Computed values

Calculations on Cr2Te4Zr in C2/m with PBE yield a maximum local magnetic moment of 3.25 μB, a magnetic polarization J of 0.45 T, a spin polarization ratio at the Fermi energy (absolute value) of 21 % and a min(E_non-FM) − E_FM of 46 meV per magnetic atom.
With r2SCAN, we obtain for B2Cr2Si in P63/mmc a maximum local magnetic moment of 0.65 μB and a min(E_non-FM) − E_FM of -25 meV per magnetic atom.
With r2SCAN, we obtain for MnSnTi in P4/nmm a maximum local magnetic moment of 3.71 μB, a magnetic polarization J of 0.61 T, a spin polarization ratio at the Fermi energy (absolute value) of 69 % and a min(E_non-FM) − E_FM of 8.4 meV per magnetic atom.
With PBE, we obtain for grattarolaite (Fe3O7P) a maximum local magnetic moment of 3.46 μB, a magnetic polarization J of 0.00 T and a min(E_non-FM) − E_FM of -370.2 meV per magnetic atom. In experiments on it, the ordered moment is 4.3 μB (rhombohedral, non-centrosymmetric, powder, for Fe).
With r2SCAN, we obtain for GdHfI5Te in P1 a maximum local magnetic moment of 7.01 μB, a magnetic polarization J of 0.24 T and a min(E_non-FM) − E_FM of 0.0 meV per magnetic atom.
Calculations on Co4CuGaSe6 in C222 with r2SCAN yield a maximum local magnetic moment of 2.26 μB, a magnetic polarization J of 0.00 T and a min(E_non-FM) − E_FM of -152 meV per magnetic atom.
With PBE+U, we obtain for Cl4CrV in C2/c a maximum local magnetic moment of 3.46 μB, a magnetic polarization J of 0.00 T and a min(E_non-FM) − E_FM of -12 meV per magnetic atom.
Calculations on C2CrCsO6 in R-3 with r²SCAN+U (remark: the magnetic order is undecided) yield a maximum local magnetic moment of 2.47 μB, a magnetic polarization J of 0.25 T and a min(E_non-FM) − E_FM of 0.0 meV per magnetic atom.
Calculations on LaCoAsO in P4/nmm with r2SCAN (remark: the magnetic order is undecided) yield a maximum local magnetic moment of 0.68 μB, a magnetic polarization J of 0.11 T, a spin polarization ratio at the Fermi energy (absolute value) of 35 % and a min(E_non-FM) − E_FM of 0.0 meV per magnetic atom. As measured, it has a saturation moment per atom of 0.07 μB (tetragonal ZrCuSiAs-type layered oxypnictide, powder, magnetization).
Calculations on EuMg in Pm-3m with r2SCAN yield a maximum local magnetic moment of 7.05 μB, a magnetic polarization J of 0.00 T, a spin polarization ratio at the Fermi energy (absolute value) of 0.0 % and a min(E_non-FM) − E_FM of -81 meV per magnetic atom.
Calculations on AsFMn2 in P-6m2 with r2SCAN yield a maximum local magnetic moment of 4.11 μB, a magnetic polarization J of 0.00 T, a spin polarization ratio at the Fermi energy (absolute value) of 0.0 % and a min(E_non-FM) − E_FM of -128 meV per magnetic atom.
With r2SCAN, we obtain for KCoF4 in Cm a maximum local magnetic moment of 3.01 μB, a magnetic polarization J of 0.19 T and a min(E_non-FM) − E_FM of -110 meV per magnetic atom.
Calculations on AgFeF4 in Cmcm with r²SCAN+U yield a maximum local magnetic moment of 4.03 μB, a magnetic polarization J of 0.00 T and a min(E_non-FM) − E_FM of -93 meV per magnetic atom.
Calculations on AgF6FeNa2 in P21/c with r2SCAN yield a maximum local magnetic moment of 4.01 μB, a magnetic polarization J of 0.00 T and a min(E_non-FM) − E_FM of -3 meV per magnetic atom.
With r²SCAN+rVV10, we obtain for CrFO in Pmmn a maximum local magnetic moment of 2.43 μB, a magnetic polarization J of 0.00 T and a min(E_non-FM) − E_FM of -1.1 meV per magnetic atom.
With r2SCAN, we obtain for galaxite (Al2MnO4) a maximum local magnetic moment of 3.95 μB, a magnetic polarization J of 0.00 T and a min(E_non-FM) − E_FM of -40 meV per magnetic atom. Measurements on Al2MnO4 (Fd-3m) find an ordered moment of 3.58 μB (spinel, for Mn, 4.2 K, tetrahedral site, inversion 0.042, not corrected for inversion, neutron diffraction).